Calculated properties

[rMS-RPBEl] SrO (10-11) surface in P63/mmc, 9.0 Å film: EA = 2.0 eV [experimental value: SrO (Fm-3m): electron affinity 1 eV]
[hybrid DFT (HSE06)] ZrTi2Sn2Se10, 2D form: EA = 5.2 eV
[BLYP] ordered Mg0.2Zn0.8O (010) surface in Immm, 6.4 Å film: EA = 3.6 eV [experimental value: Mg0.2Zn0.8O (P63mc): electron affinity 3.7 eV (film, UPS and UV-vis Tauc gap)]
[HLE16] ZnO (001) surface in Pnma, 10.4 Å film: EA = 3.9 eV [experimental value: ZnO (wurtzite, P63mc): electron affinity 4.57 eV (298 K)]
[r2SCAN+rVV10] FeSeS (010) surface in P21/c, 11.0 Å film: EA = 4.9 eV
[hybrid DFT (HSE06)] TiS2I2, sheet: EA = 4.7 eV
[DFT (r2SCAN)] ordered Hg0.6Zn0.4Te (100) surface in C2, 20.0 Å film: EA = 4.5 eV
[r2SCAN+rVV10] Cs4RbCuSb2 (11-20) surface in R-3m, 12.7 Å film: EA = 1.5 eV
[DFT (r2SCAN)] γ-CuI (110) surface, 12.6 Å film: EA = 2.8 eV [experimental value: CuI (F-43m): electron affinity 3 eV]
[DFT-PBEsol] RbBr2Cl (010) surface in Cm, 10.2 Å film: EA = 4.4 eV
[r2SCAN+rVV10] Li4SrBi2 (11-20) surface in R-3m, 9.5 Å film: EA = 2.8 eV
[hybrid DFT (HSE06)] EuCrO3 (100) surface in Pnma, 8.1 Å film (remark: not the ground state; doubtful): EA = 4.7 eV
[DFT (LDA)] NbOBr2, Nb-site Sb (Sb(Nb)) in a sheet, 1 in 8: EA = 5.1 eV
[hybrid DFT (HSE06)] monoclinic double perovskite Sr2InNbO6 (010) surface, 5.8 Å film: EA = 1.6 eV
[DFT-PBEsol] Ga2Al2NP3 (11-20) surface in P3m1, 7.3 Å film: EA = 3.8 eV
[hybrid DFT (HSE06)] NaLiSeO4 (100) surface in I-4, 5.3 Å film: EA = 1.6 eV
[rev-vdW-DF2] CaHI in P4/nmm, 2D form, 1 layer: EA = 2.8 eV
[DFT (r2SCAN)] Mn4CuO8 in C2/m, (100) surface, 7.6 Å film: EA = 4.3 eV
[DFT (r2SCAN)] LiTlSe2 in I-42d, (110) surface, 10.5 Å film: EA = 4.7 eV
[hybrid DFT (HSE06)] InAl3PAs3 in R3m, (11-20) surface, 4.1 Å film: EA = 3.5 eV
[DFT (r2SCAN)] RbAgHgTe2 (100) surface in C2/m, 20.6 Å film: EA = 3.4 eV
[hybrid DFT (HSE06)] SrGe2As2 in R-3m, 2D form, 2 layers: EA = 3.7 eV
[DFT (r2SCAN)] RbMgAgTe2 (100) surface in I-4m2, 6.7 Å film: EA = 2.8 eV
[DFT (r2SCAN)] Al2Si2P3Br3 in P31m, 2D form, 4 layers (remark: doubtful): EA = 4.3 eV
[DFT (LDA)] Ca2AlBiO6 (010) surface in P21/c, 11.1 Å film: EA = 5.6 eV
[DFT (LDA)] GeP, 2D form: EA = 4.7 eV
[hybrid DFT (HSE06)] rutile SnO2 (101) surface, 13.3 Å film: EA = 6.0 eV [experimental value: SnO2 (P42/mnm): electron affinity 4.8 eV]
[DFT (r2SCAN)] RbHgTlCl6 (11-20) surface in P312, 3.4 Å film: EA = 4.3 eV
[DFT (LDA)] ordered Sn0.4Ge0.6Se0.2Te0.8 (010) surface in Imm2, 12.0 Å film: EA = 4.0 eV
[EV93] CaCu2S2 (11-20) surface in P-3m1, 7.7 Å film: EA = 2.3 eV
[HSEsol] Ca2AlGeAs (010) surface in P21/m, 4.2 Å film: EA = 2.8 eV
[mBEEF] Sr2GeNAs (010) surface in P21/m, 3.9 Å film: EA = 2.8 eV